crystal  symmetry  case  experiment  functional  remark  result
NaIrS2  P-3m1, trigonal  (11-20) surface plane, film thickness 5.4 Å  -  DFT (PBEsol)  -  surface formation energy 1.2 J/m²
Fr2MoOCl5  I4mm  -  -  PBEsol+SOC  -  highest spin magnetic moment among all atomic sites 0.804 μ_B; magnitude of the largest atomic orbital magnetic moment 0.025 μ_B
ZrTaW14  Cmmm  neutral W vacancy (site 6 of 6), 32-atom cell, from the pure elements  -  r²SCAN+SOC  doubtful: it includes the strain energy of another functional's geometry  ΔEf 3.7 eV
YAg8Al4  C2/m, monoclinic  Cu(Ag) defect (12-fold site), 1 out of 16  -  DFT (PBEsol)  -  DOS within ~0.4 eV of EF 0.343 states/eV per atom
Ba2Ca7  P-31m, trigonal  Hf(Ca) defect (next to 6 Ba and 6 Ca), 4.76% Hf-doped  -  DFT (r2SCAN)  -  unit-cell edge length a 6.943 Å; c-axis lattice parameter 9.835 Å; mean distance between the dopant and its 12 nearest neighbours 3.887 Å; relative change in volume per atom -3.933 %
Sc4Au3Ge  R-3m, rhombohedral  -  -  DFT (PBEsol)  -  mean atomic volume 19 Å³ per atom
CrNiGe  Cmcm  neutral Ge-on-Cr antisite, 24-atom cell, from the pure elements  -  PET-OMat-S (machine-learned potential)  -  ΔEf 1.0 eV
NbNiAl2  I-4m2, tetragonal  (100) surface plane, film thickness 3.8 Å  -  DFT (PBEsol)  -  DOS within ~0.2 eV of EF 0.620 states/eV per atom
Ba2CoNaN  P4/mmm  -  -  AM05  -  calculated band gap 0.0 eV
α-iron disilicide  -  Ni(Si) defect, 1 out of 16  -  PBEsol+DMFT  -  largest long-lived d-shell local moment in the paramagnetic state 0.132 μ_B; maximum short-time (τ = 0) d-shell moment 1.575 μ_B
Sc4PdZnGa2  R-3m, rhombohedral  -  -  r²SCAN+D3(BJ)-ATM  -  formation energy from the elements -0.7 eV/atom
SrMg2Rh  R3m, rhombohedral  Rh(Mg)⁰ defect (site 2 of 2), 32-atom supercell  -  DFT (r2SCAN)  -  DOS within ~0.4 eV of EF 0.541 states/eV per atom
HfTi5Ga6  Immm, orthorhombic  -  -  BEEF-vdW  -  DOS within ~0.4 eV of EF 0.744 states/eV per atom
ScZnIn2  P4/mmm, tetragonal  -  -  DFT (LDA)  -  DOS within ~0.4 eV of EF 0.401 states/eV per atom
SrSnS2F  P4/nmm  (100) surface, 5.8 Å film  -  hybrid DFT (HSE06)  -  work function φ 5.1 eV
NaCoF3  Cmcm  (110) surface, 5.7 Å film  -  hybrid DFT (HSE06)  -  VBM depth below vacuum 6.6 eV
1T-ZrTe2  P-3m1  -  -  HSE12  -  DOS within ~0.4 eV of EF 0.120 states/eV per atom
Zr2Sn3S5Se5  P3m1, trigonal  V(Zr)⁰ defect (next to 6 S), vs. pure elements, 45 atoms/cell  -  r²SCAN+D3(BJ)  -  ΔEf 9.5 eV
La8Bi2As3PTe2  C2/m, monoclinic  -  -  r²SCAN+SOC  doubtful: it includes the strain energy of another functional's geometry  formation energy from the elements -1.7 eV/atom
LaCu2GaGe  P4/nmm, tetragonal  -  -  DFT (LDA)  -  DOS within ~0.2 eV of EF 0.434 states/eV per atom
CuBC4N4 (copper(I) tetracyanoborate)  P-43m, cubic  Bi(Cu) defect, 1 out of 4  -  hybrid DFT (HSE06)  -  calculated max. energy gap near EF 2.038 eV; calculated E_LUMO − E_HOMO 1.942 eV
half-Heusler ZrRuSb  -  -  -  DFT (r2SCAN)  -  formation energy from the elements -0.7 eV/atom
MgTi5  P-6m2  neutral Ti-on-Mg antisite, 24-atom cell, Ti-rich  -  DFT (r2SCAN)  -  ΔEf 0.2 eV
Cs2As3  Fmmm  Si substituting for As (site 2 of 2), 1 in 18  -  DFT (r2SCAN)  doubtful  calculated max. energy gap near EF 0.276 eV
Heusler TiCu2Al  -  -  volume 13.66 Å³/atom (diffraction)  DFT (r2SCAN)  -  mean atomic volume 13 Å³ per atom
M-yttrium orthotantalate  -  Pd(Ta) defect, 1 out of 4  -  MS2  -  net magnetic moment of the simulation cell (spin only) 1 μ_B; highest spin magnetic moment among all atomic sites 0.277 μ_B
MgNiSi  Pnma, orthorhombic  -  -  DFT (PBEsol)  without LO-TO splitting  ω_max(Γ) 386 cm-1
B1 scandium monosulphide  -  Nb(Sc) defect, 1 out of 16  -  SOGGA  doubtful  energy of substitution 2.6 eV
antiferrodistortive strontium titanium trioxide  -  Cd(Ti) defect, 1 out of 8  -  DFT (r2SCAN)  -  energy of substitution 10.8 eV
CaSe2O5 (calcium pyroselenite)  C2/c, monoclinic  (001) surface plane, film thickness 8.0 Å  -  BEEF-vdW  -  electron affinity χ 2.8 eV
Pd9AgSn2  P4/mmm, tetragonal  -  -  PBEsol+DMFT  -  largest long-lived d-shell local moment in the paramagnetic state 0.044 μ_B; maximum short-time (τ = 0) d-shell moment 0.676 μ_B
PbCd3Se4  I-42m, tetragonal  -  -  SOGGA  -  hole conductivity effective mass (directional harmonic mean) 0.804 mₑ; GH 4.97 GPa; Young's modulus E in the Hill approximation 14.40 GPa; elastic modulus C11 56.08 GPa; elastic modulus C12 44.06 GPa; elastic modulus C13 43.67 GPa